Calculated properties

formula  symmetry  case  functional  remark  magnetic moment [Bohr magnetons per atom]  experiment
FeCo2PtNi4  P4mm  -  PBEsol  -  1.14  -
Al8Co3Cu3Rh2  Pmm2  -  PBEsol  -  0.04  -
CeLaZn4  Imm2  -0.75% biaxial strain in the (001) plane  PBEsol  -  0.06  -
CrMoS6  Fm-3m  -  LDA  -  0.11  -
CrF6Nb  I4/mmm  -  PBE  -  0.38  -
CrBr3  R-3  -1% biaxial strain in the (0001) plane  rev-vdW-DF2  -  0.75  unstrained CrBr3 (layered rhombohedral, R-3): saturation moment per atom = 0.75 μB (magnetization)
CoRu  R-3m  -  optB88-vdW  not the ground state; doubtful  0.45  -
Co3Ge2Nb3Si  P-62m  -1% biaxial strain in the (10-10) plane  PBE  -  0.18  -
CrMoN2  P3m1  -  r2SCAN+rVV10  -  0.46  -
BaEu2O6W  R-3  -  PBE+U  -  1.40  -
AgBaCuO5Y  P4mm  -  SCAN  -  0.09  -
Al2Gd2O7Sr  I4/mmm  -  PBE+U  -  1.17  -
CrO2Pt  C2/m  +3.6% uniaxial strain along [001]  PBEsol  -  0.00  -
rock-salt BiHo  -  +3% shear strain between [110] and [001]  PBEsol  -  1.86  -
VNbS4  P-6m2  -1.2% biaxial strain in the (0001) plane  vdW-DF-cx  -  0.15  -
Cu3O4Pb  Cm  on the lattice of Sn3PbO4  LDA  -  0.01  -
Cu2GaO8Sc3  R-3m  -  PBEsol+U  -  0.14  -
KS2Ti  R-3m  -  PBEsol  -  0.21  -
CoFe  R-3m  -  WC  -  1.87  CoFe (Pm-3m): saturation moment per atom = 2.4 μB (nearly complete atomic order)
bcc Fe  -  +1% biaxial strain in the (001) plane  revTPSS  -  2.21  unstrained Fe (Im-3m): saturation moment per atom = 2.22 μB (bulk)
CCo3V3  Fd-3m  -  PBE  -  0.00  -
AgFeO2  Cmcm  +3% uniaxial strain along [100], other dimensions held  PBE  -  0.00  -
B4Mn3W3  Amm2  +3% uniaxial strain along [001]  PBEsol  -  0.50  -
Cr3N8Nb2Ti3  Pm  +3.6% biaxial strain in the (010) plane, other dimensions held  PBEsol  -  0.40  -
NaAg3Fe4F12  Pm  -  PBE+U  -  0.00  -
GdIn  Pm-3m  on the lattice of CaIn  PBEsol  -  3.60  -
As2Cs2Fe2O7  Imm2  -  PBE+U  -  0.00  -
FeMnNi9Pt  P3m1  -  PBE  -  1.01  -
H2MnFeO4  Pmc21  -0.5% uniaxial strain along [010]  PBEsol  -  0.13  -
CsCoF3  C2  -  PBE+U  -  0.60  -
FeLi6Pb2  P-62m  -  PBEsol  -  0.27  -
Al5Co3Lu2  Ibam  -  PBE  -  0.00  -